First-principles data

Crystal, Symmetry, Case, Theory, Theoretical electronic band gap [eV], measured
BIr, -, "thin (100)-oriented layer, ~8 Å thick, outermost Ir replaced by Co", HSE03, 0.00, -
cubic AlGeNi, "F-43m, no. 216", "(110) surface, film thickness 7.9 Å", HSEsol, 0.00, -
tetragonal AlLiSe2, "I-42d, no. 122", "(110) surface, film thickness 4.1 Å", HSEsol, 4.03, "bulk AlLiSe2 (Pna21): band gap 3.6 eV (powder, optical band gap)"
tetragonal AlFe5Mn2, "I4/mmm, no. 139", -, PBEsol, 0.00, -